With DFT (LDA), we obtain for monoclinic Sr₄Cu₃Pd (Pm) (remark: doubtful: it includes the strain energy of another functional's geometry) a heat of formation of -0.17 eV atom⁻¹.

As measured, AgInTe2 (I-42d) has a formation enthalpy of -115 kJ/mol (at 298 K, by electromotive force measurements). With DFT (PBEsol), we obtain for orthorhombic silver indium telluride (Pna2₁) a heat of formation of -0.21 eV atom⁻¹.

Calculations on rhombohedral lanthanum lutetium oxide (R-3) with DFT (r2SCAN) yield a heat of formation of -3.77 eV atom⁻¹.

Calculations on monoclinic yttrium disulfide (P2₁/c) with PET-MAD-S 1.6 (machine-learned potential) yield a heat of formation of -2.05 eV atom⁻¹.

Experimentally, Li3In2 (R-3m) has a formation enthalpy of -130.5 kJ/mol (298 K, solution calorimetry in liquid tin). Calculations on rhombohedral Li₃In₂ (R-3m) with AM05 yield a heat of formation of -0.31 eV atom⁻¹.

Calculations on PdZn3 (I4/mmm) with DFT (LDA) (remark: doubtful: it includes the strain energy of another functional's geometry) yield a heat of formation of -0.36 eV atom⁻¹.

With DFT (r2SCAN), we obtain for tetragonal BaAu₃Si (P4/nmm) a heat of formation of -0.62 eV atom⁻¹.

Calculations on trigonal Ag₄Cu₅ (P3m1) with DFT (PBEsol) yield a heat of formation of 0.11 eV atom⁻¹.

Calculations on Hf4CuZn (P4/mcc) with hybrid DFT (HSE06) (remark: doubtful: it includes the strain energy of another functional's geometry) yield a heat of formation of -0.04 eV atom⁻¹.

Calculations on orthorhombic ZrInSn (Cmcm) with hybrid DFT (HSE06) (remark: doubtful: it includes the strain energy of another functional's geometry) yield a heat of formation of -0.43 eV atom⁻¹.

With DFT (PBEsol), we obtain for Cd3ZnTe3Se (Cm) a heat of formation of -0.43 eV atom⁻¹.

Calculations on Nb2TiVO8 (Cmmm) with MS0 (remark: doubtful: it includes the strain energy of another functional's geometry) yield a heat of formation of -2.92 eV atom⁻¹.

With SevenNet-l3i5 (machine-learned potential), we obtain for thortveitite-type Sc2Ge2O7 (C2/m) a heat of formation of -2.54 eV atom⁻¹.

With DFT (PBEsol), we obtain for Sc2Zn (I4/mmm) a heat of formation of -0.22 eV atom⁻¹.

With DFT (PBEsol), we obtain for Pt2NiCu9 (P-3m1) a heat of formation of -0.07 eV atom⁻¹.

With DFT (LDA), we obtain for triclinic iron tetranitride (P-1) (remark: doubtful: it includes the strain energy of another functional's geometry) a heat of formation of -0.03 eV atom⁻¹.

With hybrid DFT (HSE06), we obtain for triclinic Na₈Mo₂N₄SO₃ (P1) a heat of formation of -1.02 eV atom⁻¹.

With DFT (r2SCAN), we obtain for Rh4CuAg4 (Imm2) a heat of formation of 0.26 eV atom⁻¹.

Calculations on hexagonal Sn₂SiGe (P6₃mc) with SCAN (remark: doubtful: it includes the strain energy of another functional's geometry) yield a heat of formation of 0.10 eV atom⁻¹.

Calculations on Sr2Au3Zn4Sn (P-4m2) with r2SCAN+D3(BJ)-ATM yield a heat of formation of -0.51 eV atom⁻¹.

With DFT (LDA), we obtain for an ultrathin sheet of monoclinic ZrSn₂S₂Se₄ (C2/m) (1L) (remark: doubtful: it includes the strain energy of another functional's geometry) a heat of formation of -0.63 eV atom⁻¹.

Calculations on monoclinic HfTiMo₂N₄ (C2/m) with hybrid DFT (HSE06) (remark: doubtful: it includes the strain energy of another functional's geometry) yield a heat of formation of -0.90 eV atom⁻¹.

With PET-MAD-S 1.6 (machine-learned potential), we obtain for hexagonal Ti₂PtPdGa₂ (P-6m2) a heat of formation of -0.79 eV atom⁻¹.

With MACE-MPA-0 (machine-learned potential), we obtain for monoclinic FeCoNi₂ (Pm) (remark: doubtful: it relaxed to a cell whose proportions differ from the given one's by over 8%) a heat of formation of -0.01 eV atom⁻¹.

Calculations on monoclinic MoVS₄ (C2/m) with r2SCAN+D3(BJ) yield a heat of formation of -1.04 eV atom⁻¹.

Calculations on monoclinic HfVSe₃Te (Cm) with MS-PBEl (remark: doubtful: it includes the strain energy of another functional's geometry) yield a heat of formation of -0.87 eV atom⁻¹.

Calculations on trigonal Pt₇Pd₂ (P-31m) with DFT (r2SCAN) yield a heat of formation of -0.02 eV atom⁻¹.

Experiment gives ZnGeAs2 (I-42d) a formation enthalpy of -73.2 kJ/mol. Calculations on ZnGeAs2 (Ama2) with DFT (r2SCAN) yield a heat of formation of -0.19 eV atom⁻¹.

With optB88-vdW, we obtain for trigonal KLiPdCl₆ (P312) (remark: doubtful: it includes the strain energy of another functional's geometry) a heat of formation of -1.29 eV atom⁻¹.

With DFT (LDA), we obtain for monoclinic Pt₃S₃TeSe₂ (Cm) (remark: doubtful: it includes the strain energy of another functional's geometry) a heat of formation of -0.44 eV atom⁻¹.

With DFT (LDA), we obtain for monoclinic Ga₈N₃P₃Sb₂ (Cm) (remark: doubtful: it includes the strain energy of another functional's geometry) a heat of formation of -0.17 eV atom⁻¹.

With MACE-MPA-0 (machine-learned potential), we obtain for monoclinic HfTi₇Ta₄Fe₄ (C2/m) a heat of formation of -0.11 eV atom⁻¹.